| compound | space group | case | method | result | lab value |
|---|---|---|---|---|---|
| strontium hafnium nickel antimonide SrHfNi2Sb2 | R3m | - | DFT (PBEsol) | unit cell dimension a 4.322 Å; unit cell dimension c 23.81 Å | - |
| Nb2W2CN3 | Pm | - | DFT (PBEsol) | unit cell dimension a 5.674 Å; b-axis length 2.908 Å; unit cell dimension c 5.786 Å | - |
| barium palladium bismuth arsenide Ba2Pd4BiAs3 | I4mm | substitutional Cu impurity at the Pd site (CuPd), doped with 25% copper | r2SCAN meta-GGA | unit cell dimension a 6.143 Å; unit cell dimension c 12.44 Å; average distance from the impurity site to the 4 nearest atoms 2.541 Å; volumetric strain based on volume per atom -1.386 % | - |
| WMoS2Te2 | P3m1 | - | rev-vdW-DF2 | unit cell dimension a 3.348 Å; unit cell dimension c 13.27 Å | - |
| AgAl6 | R-3 | - | DFT (PBEsol) | unit cell dimension a 7.522 Å; unit cell dimension c 7.013 Å | - |
| BaSr3 intermetallic | Fm-3m | - | r2SCAN meta-GGA | unit cell dimension a 9.748 Å | - |
| gallium aluminum arsenide GaAl5As6 | Pmm2 | substitutional Se impurity at the As site (SeAs) (site 3 of 4), doped with 8.33% selenium | DFT (PBE) | unit cell dimension a 4.062 Å; b-axis length 12.32 Å; unit cell dimension c 5.728 Å; average distance from the impurity site to the 4 nearest atoms 2.580 Å; volumetric strain based on volume per atom 1.281 % | - |
| NbWCSi | Pmm2 | - | DFT (PBEsol) | unit cell dimension a 2.843 Å; b-axis length 2.863 Å; unit cell dimension c 6.571 Å | - |
| Cd2ZnSTe2 | P3m1 | - | DFT (PBEsol) | unit cell dimension a 4.322 Å; unit cell dimension c 10.61 Å | - |
| SnSi5Ge5C | Pm | substitutional Sb impurity at the Si site (SbSi) (site 1 of 5), 1-in-10 replacement | DFT (PBEsol) | unit cell dimension a 6.681 Å; b-axis length 3.946 Å; unit cell dimension c 9.502 Å; average distance from the impurity site to the 4 nearest atoms 2.620 Å; volumetric strain based on volume per atom 3.356 % | - |
| Ag2In2AsBr | Pmn2_1 | - | DFT (PBEsol) | unit cell dimension a 4.381 Å; b-axis length 9.454 Å; unit cell dimension c 7.122 Å | - |
| Pd2GeSi | Pmc2_1 | - | DFT (PBE) | unit cell dimension a 3.504 Å; b-axis length 6.279 Å; unit cell dimension c 5.754 Å | - |
| SbSBr | Pnma | substitutional Cl impurity at the S site (ClS), 1-in-8 replacement | PBE+D3(BJ) | unit cell dimension a 8.055 Å; b-axis length 4.000 Å; unit cell dimension c 9.762 Å; average distance from the impurity site to the 3 nearest atoms 2.787 Å; volumetric strain based on volume per atom 0.618 % | - |
| HfTaS2Se2 | - | nanosheet | DFT (PBE) | unit cell dimension a 3.558 Å; b-axis length 6.182 Å; average distance from each atom to its closest neighbor 2.541 Å; out-of-plane distance between the outermost atoms 3.321 Å; average distance from Se to its 3 nearest neighbors 2.644 Å | - |
| ZrPtSSe3 | P3m1 | - | rev-vdW-DF2 | unit cell dimension a 3.705 Å; unit cell dimension c 11.21 Å | - |
| manganese iron germanide MnFeGe4 | I422 | - | DFT (PBE) | unit cell dimension a 5.932 Å; unit cell dimension c 4.964 Å; density 7.629 g/cc; average distance from each atom to its closest neighbor 2.535 Å; shortest interatomic distance 2.482 Å | - |
| SiO2 | P1 | - | DFT (PBEsol) | unit cell dimension a 4.949 Å; b-axis length 7.131 Å; unit cell dimension c 7.139 Å | - |
| TeSe | P2 | - | r2SCAN+D3(BJ) | unit cell dimension a 5.482 Å; b-axis length 4.370 Å; unit cell dimension c 7.757 Å; angle between the a and c axes of the conventional cell 90.90 deg | - |
| SrCu2Ga intermetallic | R-3m | - | DFT (PBEsol) | unit cell dimension a 4.239 Å; unit cell dimension c 15.80 Å; density 5.764 g/cc; average distance from each atom to its closest neighbor 2.602 Å; shortest interatomic distance 2.473 Å | a = 4.271, c = 15.925 Å (diffraction) |
| sodium lutetium sulfide NaLuS2 | R-3m | substitutional As impurity at the S site (AsS), 1-in-14 replacement | r2SCAN meta-GGA | unit cell dimension a 3.921 Å; unit cell dimension c 19.69 Å; average distance from the impurity site to the 6 nearest atoms 2.877 Å; volumetric strain based on volume per atom 1.245 % | - |
| tungsten iridium oxide WIr3O8 | Immm | substitutional Ta impurity at the Ir site (TaIr) (site 1 of 2), 1-in-6 replacement | DFT (PBE) | unit cell dimension a 6.255 Å; b-axis length 6.534 Å; unit cell dimension c 6.638 Å; average distance from the impurity site to the 6 nearest atoms 2.017 Å; volumetric strain based on volume per atom 1.326 % | - |
| Fe3Sn | P63/mmc | - | DFT (PBEsol) | unit cell dimension a 5.352 Å; unit cell dimension c 4.254 Å; density 9.011 g/cc; average distance from each atom to its closest neighbor 2.500 Å; shortest interatomic distance 2.440 Å | a = 5.458, c = 4.361 Å (Ni3Sn type (D0_19), X-ray diffraction) |
| SiGe | P3m1 | substitutional Al impurity at the Si site (AlSi) (next to 3 Ge and 1 Si), 1-in-12 replacement | DFT (PBE) | unit cell dimension a 3.970 Å; unit cell dimension c 9.761 Å; average distance from the impurity site to the 4 nearest atoms 2.461 Å; volumetric strain based on volume per atom 0.940 % | - |
| Zr4Al2CS | P-3m1 | substitutional P impurity at the C site (PC), 1-in-4 replacement | DFT (PBEsol) | unit cell dimension a 3.404 Å; unit cell dimension c 14.64 Å; average distance from the impurity site to the 6 nearest atoms 2.464 Å; volumetric strain based on volume per atom 2.270 % | - |
| rutile GeO2 | P42/mnm | B substituting for Ge, 1 in 8 | DFT-LDA | unit cell dimension a 4.421 Å; unit cell dimension c 2.816 Å; average distance from the impurity site to the 6 nearest atoms 1.962 Å; volumetric strain based on volume per atom -0.098 % | - |
| hafnium zirconium sulfide Hf2ZrS6 | - | nanosheet | DFT (PBEsol) | unit cell dimension a 3.613 Å; b-axis length 18.78 Å; out-of-plane distance between the outermost atoms 2.896 Å | - |
| NaNO2 | Imm2 | - | r2SCAN meta-GGA | unit cell dimension a 3.457 Å; b-axis length 5.383 Å; unit cell dimension c 5.497 Å | a = 3.665, b = 5.358, c = 5.67 Å (diffraction, on the paper's own axes) |
| CaZrPt6 intermetallic | P4/mmm | substitutional Sc impurity at the Zr site (ScZr), 1-in-4 replacement | DFT (PBE) | unit cell dimension a 4.068 Å; unit cell dimension c 8.132 Å; average distance from the impurity site to the 12 nearest atoms 2.840 Å; volumetric strain based on volume per atom -0.354 % | - |
| sinoite (Si2N2O) | - | substitutional Bi impurity at the Si site (BiSi), 1-in-12 replacement | DFT (PBE) | unit cell dimension a 9.183 Å; b-axis length 5.595 Å; unit cell dimension c 4.959 Å; average distance from the impurity site to the 4 nearest atoms 2.168 Å; volumetric strain based on volume per atom 4.595 % | - |
| delafossite CuRhO2 | R-3m | - | r2SCAN meta-GGA | unit cell dimension a 3.089 Å; unit cell dimension c 17.07 Å; density 7.008 g/cc; average distance from each atom to its closest neighbor 1.887 Å; shortest interatomic distance 1.833 Å | a = 3.08, c = 17.09 Å |
| Zr5C2N3 | C2/m | - | DFT (PBEsol) | unit cell dimension a 10.30 Å; b-axis length 4.595 Å; unit cell dimension c 7.283 Å; density 7.112 g/cc; average distance from each atom to its closest neighbor 2.288 Å; angle between the a and c axes of the conventional cell 135.0 deg | - |
| lead tin sulfide Pb3SnS4 | P4/mmm | substitutional I impurity at the S site (IS) (next to 6 Pb), doped with 12.5% iodine | DFT (PBE) | unit cell dimension a 4.322 Å; unit cell dimension c 12.10 Å; average distance from the impurity site to the 6 nearest atoms 3.167 Å; volumetric strain based on volume per atom 6.131 % | - |